DFT results

formula, symmetry, system, theory, remark, result, experimental value
Hf2Se4Te2V, P3m1, -, rVV10+SOC, -, mean density of states in a window of roughly ±0.2 eV centred on EF 0.433 states/eV per atom; maximum local spin moment 1.399 μ_B; max. abs. orbital moment on a single atom 0.034 μ_B, -
barium yttrium oxide, Cmcm, -, r2SCAN meta-GGA, -, formation energy from the elements -3.6 eV per atom, -
GaIn2Pd3Rh3Zn3, Cmm2, -, r2SCAN meta-GGA, -, In–neighbour distance averaged over the 14 closest atoms 2.882 angstrom, -
silicon, Ia-3, +1.5% (110) biaxial strain, spline MEAM (force field), without LO-TO splitting, highest optical phonon frequency at Γ 561 cm^-1, "unstrained Si (diamond cubic, Fd-3m): highest zone-centre phonon 520.4 cm⁻¹ (Raman spectroscopy)"
AlTiZr2, Fm-3m, -, PBEsol+SOC, -, total magnetic moment per atom 0.4 μB/atom, -
C2CdSSc4, P-6m2, -, GGA-PBEsol, -, volume 17 Å³ per atom, -
O6P2Pd, Pmna, uniaxial [100] strain of +1.5%, MACE-MPA-0 (machine-learned potential), -, volume 15 Å³ per atom, unstrained O6P2Pd (Pmna): volume 13.41 Å³/atom (diffraction)
AgHSe, Aem2, -, r²SCAN+D3(BJ), -, volume 20 Å³ per atom, -
Ni2Al, Cmc21, -, MACE-MPA-0 (machine-learned potential), -, min. optical phonon freq. at Γ (imag. as negative) 87.50 cm^-1, -
Al2FeIr2PdTi2, P-4m2, -, optB88-vdW, -, total magnetic moment per atom 0.1 μB/atom, -
CuRhO2, P63/mmc, -, PET-MAD-S 1.6 (machine-learned potential), -, lattice thermal conductivity (κxx + κyy + κzz)/3 at 300 K 46.42 W/m·K; basal-plane (⊥ c) lattice thermal conductivity at T = 300 K 50.05 W/m·K; lattice thermal conductivity parallel to c (300 K) 39.15 W/m·K; isotropic average of the lattice thermal conductivity tensor at 300 K in the absence of isotopic disorder 47.11 W/m·K, -
AlGaInN3, P3m1, -1% (11-20) biaxial strain, HSE06 hybrid DFT, -, calculated Eg (direct) 1.996 eV, -
CoNNi2Ti, P4/mmm, -, GGA-PBEsol, doubtful, compression modulus 232 GPa, -
Br4I2K2LiSc, I4/m, -, r2SCAN meta-GGA, -, static dielectric constant ε0 12, -
CsInO4RbSc, P2/m, -, HSE06 hybrid DFT, -, calculated Eg (direct) 4.403 eV, -
Al2InP3, P6322, -, r2SCAN meta-GGA, -, min. optical phonon freq. at Γ (imag. as negative) -42.32 cm^-1, -
Au2Pt3, P-3m1, +3% (11-20) biaxial strain, r2SCAN meta-GGA, -, "mean density of states in a window of roughly ±0.2 eV centred on EF 0.839 states/eV per atom; strain energy per atom 25.19 meV/atom; average in-plane normal stress (+ tensile, − compressive) 8.509 GPa", -
CaLaPdZn, F-43m, at the lattice parameters of CaLaPdAu, GGA-PBEsol, -, electron-phonon resistivity at 300 K 31 μΩ cm, -
W2CrS4Se2, P3m1, -, rVV10, -, harmonic average of the effective mass of holes over crystal directions 1.014 m₀, -
N3Sc2Ti, Immm, -, HSE12s, -, mean density of states in a window of roughly ±0.2 eV centred on EF 0.187 states/eV per atom, -
alpha-NbPd3, -, shear strain of +3.6% between the [110] and [001] directions, HSE06 hybrid DFT, without LO-TO splitting, highest optical phonon frequency at Γ 214 cm^-1, -
BiBrTe, P3m1, -, DFT-LDA, -, volume 32 Å³ per atom, -
Ba2P2Zn, Ibam, -, HSE06 hybrid DFT, -, volume 29 Å³ per atom, -
SiGe, P63/mmc, -, r2SCAN meta-GGA, -, volume 18 Å³ per atom, -
ordered Sn0.25Si0.375Ge0.375, Cm, -, DFT-LDA, -, compression modulus 72 GPa, -
N2O2Pt, R-3m, "(0001) in-plane biaxial strain of +4.5%, no out-of-plane cell relaxation", HSE06+D3, -, "calculated Eg (direct) 3.443 eV; strain energy per atom 43.89 meV/atom; average in-plane normal stress (+ tensile, − compressive) 10.94 GPa", -
In2GaAl2P5, I-4m2, -, BLYP, -, electron effective mass m* 0.10 m₀, -
ZrIrZnIn, F-43m, "+2% uniaxial strain along [110], other dimensions held", HSE06 hybrid DFT, -, min. optical phonon freq. at Γ (imag. as negative) 86.58 cm^-1, -
GeK2MgO4, I-4, -, SevenNet-l3i5 (machine-learned potential), without LO-TO splitting, highest optical phonon frequency at Γ 743 cm^-1, -
Ni5Pt, P2/m, -, r2SCAN meta-GGA, -, mean density of states in a window of roughly ±0.4 eV centred on EF 1.157 states/eV per atom; DOS spin polarization near EF -73.82 %; maximum zone-centre phonon frequency ω_max of the modelled cell 285.7 cm^-1; maximum local spin moment 0.865 μ_B, -
germanium(IV) sulfide, P3_121, -0.75% (0001) biaxial strain, CHGNet 0.3.0 (machine-learned potential), -, volume 23 Å³ per atom, unstrained GeS2 (I-42d): volume 22.88 Å³/atom (diffraction)
AsCu3S4, P-43m, +0.8% (001) biaxial strain, revTPSS, -, mean density of states in a window of roughly ±0.2 eV centred on EF 0.303 states/eV per atom, -